Formula; Symmetry; Case; Functional; Result; observed
C16H4Cl4N4; No. 2; P = 1 GPa; HSE06+D3; cell volume per atom 12 A^3/atom; C16H4Cl4N4 (P-1) at ambient pressure: volume 12.89 Å³/atom (296 K, diffraction)
Ga5AlN3As3; No. 156; -; MVS; DOS near E_F (about ±0.4 eV) 0.075 states/eV per atom; -
Sn4H6Cl10Ge4; No. 2; -; mBJ; CBM effective mass 2.25 mₑ; -
RbAg2TlSe2; P-3m1; -; TPSSh; computed energy gap 0.7 eV; -